Computed values

At the DFT-PBEsol level, Fe$_2$O$_6$PbSn (space group Fm$\bar{3}$m) shows an electronic density of states near the Fermi level (within about 0.2 eV) of 0.399 states/eV per atom, a spin polarisation near the Fermi level of -2.69 % and a highest spin moment of any atom of 2.718 μ_B.

At the DFT (LDA) level, 3R-niobium(IV) sulfide (+0.75% shear strain between [0001] and [11-20]) shows an electronic density of states near the Fermi level (within about 0.2 eV) of 0.842 states/eV per atom, a ⟨v$_F$⟩ of 2.640 10⁵ m/s, an energy relative to the unstrained structure of 0.036 meV per atom and a stress in shear of 0.090 GPa.

According to MS2, LaFeO3 (space group R-3c) (spins ferromagnetic) has an electronic density of states near the Fermi level (within about 0.2 eV) of 0.702 states/eV per atom, a spin polarisation near the Fermi level of -100 % and a highest spin moment of any atom of 0.871 μ_B. Measurements on LaFeO3 (orthorhombic perovskite, Pnma) find an ordered moment of 3.9 μB (for Fe).

According to DFT-r2SCAN, Bi$_2$SbTe$_3$ (space group P$\bar{3}$m1) (-0.8% biaxial strain in the (0001) plane) has an electronic density of states near the Fermi level (within about 0.2 eV) of 0.638 states/eV per atom, an energy relative to the unstrained structure of 0.938 meV per atom and an average in-plane normal stress (+ tensile, − compressive) of -0.278 GPa.

According to DFT-r2SCAN, a sheet of TaTe2 has an electronic density of states near the Fermi level (within about 0.2 eV) of 0.902 states/eV per atom.

According to DFT-PBE, C$_4$Ta$_2$TiV (space group C2/m) has an electronic density of states near the Fermi level (within about 0.2 eV) of 0.407 states/eV per atom.

At the DFT-r2SCAN level, Na (space group Im-3m) shows an electronic density of states near the Fermi level (within about 0.2 eV) of 0.446 states/eV per atom and a ⟨v$_F$⟩ of 11.26 10⁵ m/s.

At the DFT-PBEsol level, NaBiTe2 (space group P4/mmm) shows an electronic density of states near the Fermi level (within about 0.2 eV) of 0.230 states/eV per atom.

According to DFT-PBE, V$_2$O$_5$ (vanadia) (space group I4/mmm) has an electronic density of states near the Fermi level (within about 0.2 eV) of 0.304 states/eV per atom.

According to LAK, Ba$_2$O$_6$SbV (space group Fm$\bar{3}$m) has an electronic density of states near the Fermi level (within about 0.2 eV) of 0.531 states/eV per atom, a spin polarisation near the Fermi level of 100 % and a highest spin moment of any atom of 1.874 μ_B.

According to WC, CsCl-type SiRu (space group Pm-3m) (remark: doubtful) has an electronic density of states near the Fermi level (within about 0.2 eV) of 0.113 states/eV per atom.

According to DFT-PBEsol, Ag$_2$CuIn (space group P3m1) (+1.5% biaxial strain in the (0001) plane, other dimensions held) (remark: doubtful: the k-mesh, or the interpolation on it, may be too coarse) has an electronic density of states near the Fermi level (within about 0.2 eV) of 0.312 states/eV per atom.

According to DFT-PBEsol, AgCo$_3$ (space group Pmmm) (on the lattice of FeCo3) has an electronic density of states near the Fermi level (within about 0.2 eV) of 0.974 states/eV per atom, a ⟨v$_F$⟩ of 3.062 10⁵ m/s, a spin polarisation near the Fermi level of -70.36 %, a highest spin moment of any atom of 1.550 μ_B, a ħω_p (directional average) of 6.371 eV and a mean ρ$_0$ × λ over crystal directions of 6.455 10⁻¹⁶ Ω m².

At the revPBE level, CuGaOSe (space group R3m) (at 3 GPa) shows an electronic density of states near the Fermi level (within about 0.2 eV) of 0.379 states/eV per atom and a ⟨v$_F$⟩ of 3.034 10⁵ m/s.

At the DFT-PBEsol level, AlMo (space group P3m1) shows an electronic density of states near the Fermi level (within about 0.2 eV) of 0.911 states/eV per atom.

At the r2SCAN+rVV10 level, PtSe$_4$Ta (space group P2/m) shows an electronic density of states near the Fermi level (within about 0.2 eV) of 0.539 states/eV per atom.

According to DFT-PBEsol, PtGe (platinum monogermanide) (space group P2$_1$3) has an electronic density of states near the Fermi level (within about 0.2 eV) of 0.314 states/eV per atom.

At the revPBE level, Ta3Ga (space group Cmmm) shows an electronic density of states near the Fermi level (within about 0.2 eV) of 0.861 states/eV per atom and a ⟨v$_F$⟩ of 4.235 10⁵ m/s.

At the DFT-PBE level, ordered NiGe$_{0.5}$Si$_{0.5}$ (space group Pmn2$_1$) (-2% biaxial strain in the (010) plane) shows an electronic density of states near the Fermi level (within about 0.2 eV) of 0.267 states/eV per atom.

At the rev-vdW-DF2 level, PbCo2GeO6 (space group P4mm) (on the lattice of PbTi2GeO6) shows an electronic density of states near the Fermi level (within about 0.2 eV) of 0.698 states/eV per atom, a spin polarisation near the Fermi level of -28.16 % and a highest spin moment of any atom of 2.114 μ_B.

According to DFT-PBE, O$_5$TiW (space group Pm) has an electronic density of states near the Fermi level (within about 0.2 eV) of 0.080 states/eV per atom.

At the DFT (LDA) level, AuCu$_3$Sn$_4$ (space group C2/m) shows an electronic density of states near the Fermi level (within about 0.2 eV) of 0.315 states/eV per atom.

According to DFT (LDA), L21 AlFe$_2$Mn (on the lattice of MnFe2Si) (remark: doubtful) has an electronic density of states near the Fermi level (within about 0.2 eV) of 0.658 states/eV per atom and a spin polarisation near the Fermi level of 85.88 %.

At the DFT (LDA) level, ordered Si$_{2.5}$Ge$_{1.5}$C (space group I$\bar{4}$m2) shows an electronic density of states near the Fermi level (within about 0.2 eV) of 0.130 states/eV per atom.